C14H16CoN6O4S2 (P-1): theory against experiment

Volume: calculated: r²SCAN+rVV10 10.3 Å³/atom | experiment: 10.72 Å³/atom (100 K, diffraction)